Compound, Symmetry, Case, Method, Remark, Result, expt.
Ni₂MnCu, "C2/c, #15", -, r²SCAN, not the ground state, ρ_calc 8.450 g/cm^3; mean distance to the closest neighbouring atom 2.464 Å; lattice constant a 5.078 Å; lattice constant b 10.12 Å; unit-cell edge length c 4.400 Å; β (conventional cell) 124.9 deg, -
Si₃Ni₂, "I4/mmm, #139", -, r²SCAN, -, ρ_calc 5.608 g/cm^3; mean distance to the closest neighbouring atom 2.232 Å; lattice constant a 3.232 Å; unit-cell edge length c 11.43 Å; average distance from the Si site to its first coordination shell 2.595 Å, -
HfNb₂Se₆, "P-31m, #162", -, r2SCAN+D3(BJ), -, ρ_calc 6.770 g/cm^3; mean distance to the closest neighbouring atom 2.614 Å; lattice constant a 6.179 Å; unit-cell edge length c 6.218 Å; mean distance between the selenium site and the 3 closest atoms 2.621 Å, -
Al5Bi3Se3, Pmm2, -, r²SCAN, -, ρ_calc 5.008 g/cm^3; mean distance to the closest neighbouring atom 2.498 Å; lattice constant a 4.241 Å; lattice constant b 12.69 Å; unit-cell edge length c 6.151 Å; mean distance between the bismuth site and the 4 closest atoms 2.716 Å, -
ordered GeSe₀.₅Te₀.₅, "Pmm2, #25", -, r²SCAN, -, ρ_calc 5.676 g/cm^3; mean distance to the closest neighbouring atom 2.687 Å; lattice constant a 4.019 Å; lattice constant b 5.843 Å; unit-cell edge length c 4.383 Å; mean distance between the germanium site and the 6 closest atoms 2.975 Å, -
Ta₂HfB₆, "P6/mmm, #191", -, r²SCAN, -, ρ_calc 11.96 g/cm^3; mean distance to the closest neighbouring atom 2.002 Å; lattice constant a 5.379 Å; unit-cell edge length c 3.352 Å; mean distance between the hafnium site and the 12 closest atoms 2.461 Å, -
LiVOsGe, "F-43m, #216", -, r²SCAN, -, ρ_calc 10.19 g/cm^3; mean distance to the closest neighbouring atom 2.570 Å; lattice constant a 5.936 Å; mean distance between the germanium site and the 8 closest atoms 2.570 Å, -
rock-salt ScS, Fm-3m, +1.2% uniaxial strain along [110], r²SCAN, -, ρ_calc 3.603 g/cm^3; mean distance to the closest neighbouring atom 2.603 Å; shortest bond length from S to its first coordination sphere 2.603 Å; distance from S to its farthest first-shell neighbor 2.612 Å; mean transverse strain ε_trans -0.355 %, unstrained ScS (Fm-3m): density = 3.66 g/cm³ (x-ray)
Pd₂CuAl, "P4/mmm, #123", -, r²SCAN, -, ρ_calc 9.275 g/cm^3; mean distance to the closest neighbouring atom 2.627 Å; lattice constant a 3.981 Å; unit-cell edge length c 3.427 Å; mean distance between the palladium site and the 12 closest atoms 2.689 Å, -
CsCl-type CsH, -, -, HSE, -, ρ_calc 3.952 g/cm^3; mean distance to the closest neighbouring atom 3.319 Å; lattice constant a 3.832 Å; mean distance between the cesium site and the 8 closest atoms 3.319 Å, "a = 3.82 Å (powder, 100 K); CsH (B1, Fm-3m): density = 3.4 g/cm³"
Zr₃Hf₂NbN₆, "P3m1, #156", -, r²SCAN, -, ρ_calc 9.566 g/cm^3; mean distance to the closest neighbouring atom 2.253 Å; lattice constant a 3.204 Å; unit-cell edge length c 15.76 Å; mean distance between the hafnium site and the 6 closest atoms 2.238 Å, -
Ta₂AlC MAX phase, "P6₃/mmc, #194", -, r²SCAN, -, ρ_calc 11.67 g/cm^3; mean distance to the closest neighbouring atom 2.344 Å; lattice constant a 3.074 Å; unit-cell edge length c 13.93 Å; mean distance between the tantalum site and the 3 closest atoms 2.176 Å, "density = 11.82 g/cm³, a = 3.08 Å (powder, X-ray diffraction)"
HfNb₃C₄, "Cmmm, #65", -, r²SCAN, -, ρ_calc 9.102 g/cm^3; mean distance to the closest neighbouring atom 2.249 Å; lattice constant a 6.394 Å; lattice constant b 9.034 Å; unit-cell edge length c 3.192 Å; mean distance between the niobium site and the 6 closest atoms 2.253 Å, -
ZnAs2Te, R3m, -, r2SCAN+D3(BJ), -, ρ_calc 5.744 g/cm^3; mean distance to the closest neighbouring atom 2.513 Å; lattice constant a 3.997 Å; unit-cell edge length c 21.49 Å; average distance from the As site to its first coordination shell 2.567 Å, -
NiZrF₆, "Fm-3m, #225", -0.75% biaxial strain parallel to (001), HSE, -, ρ_calc 3.442 g/cm^3; mean distance to the closest neighbouring atom 1.990 Å; shortest bond length from Zr to its first coordination sphere 1.998 Å; distance from Zr to its farthest first-shell neighbor 2.006 Å; strain component in the direction normal to (001) 0.211 %, -
PdB, "I4/mmm, #139", -, r²SCAN, -, ρ_calc 7.256 g/cm^3; mean distance to the closest neighbouring atom 1.918 Å; lattice constant a 3.815 Å; unit-cell edge length c 7.373 Å; mean distance between the palladium site and the 4 closest atoms 2.155 Å, -
K2TeBr4I2, I4/m, -, r²SCAN, -, ρ_calc 3.841 g/cm^3; mean distance to the closest neighbouring atom 2.948 Å; lattice constant a 7.637 Å; unit-cell edge length c 11.55 Å; mean distance between the potassium site and the 8 closest atoms 3.663 Å, -
SiGe₂P₄, "Fd-3m, #227", -, r²SCAN, -, ρ_calc 3.818 g/cm^3; mean distance to the closest neighbouring atom 2.341 Å; lattice constant a 10.11 Å; mean Ge–neighbor distance (4 nearest neighbors) 2.472 Å; mean Si–neighbor distance (4 nearest neighbors) 2.289 Å, -
Cs₂Na₂ZrS₃Se, "P1, #1", -, GGA-PBEsol, -, ρ_calc 2.905 g/cm^3; mean distance to the closest neighbouring atom 2.722 Å; lattice constant a 6.797 Å; lattice constant b 6.898 Å; unit-cell edge length c 7.635 Å; mean distance between the sodium site and the 4 closest atoms 2.836 Å, -
CuSiPS, R3m, -, r²SCAN, -, ρ_calc 3.636 g/cm^3; mean distance to the closest neighbouring atom 2.159 Å; lattice constant a 3.671 Å; unit-cell edge length c 18.16 Å; mean distance between the phosphorus site and the 4 closest atoms 2.292 Å, -
P₂Se₃, "P-3m1, #164", -, r2SCAN+D3(BJ), -, ρ_calc 4.737 g/cm^3; mean distance to the closest neighbouring atom 2.546 Å; lattice constant a 3.612 Å; unit-cell edge length c 9.275 Å; mean distance between the phosphorus site and the 6 closest atoms 2.591 Å, -
Zr4MoAl3, I4/mmm, -, r²SCAN, -, ρ_calc 5.880 g/cm^3; mean distance to the closest neighbouring atom 2.899 Å; lattice constant a 4.609 Å; unit-cell edge length c 14.41 Å; mean distance between the zirconium site and the 14 closest atoms 3.117 Å, -
PtSi₂, "Fm-3m, #225", -, r²SCAN, -, ρ_calc 8.710 g/cm^3; mean distance to the closest neighbouring atom 2.496 Å; lattice constant a 5.765 Å; mean distance between the platinum site and the 8 closest atoms 2.496 Å, -
ScRuNiIn, "F-43m, #216", -, r²SCAN, -, ρ_calc 8.425 g/cm^3; mean distance to the closest neighbouring atom 2.735 Å; lattice constant a 6.316 Å; mean distance between the ruthenium site and the 8 closest atoms 2.735 Å, -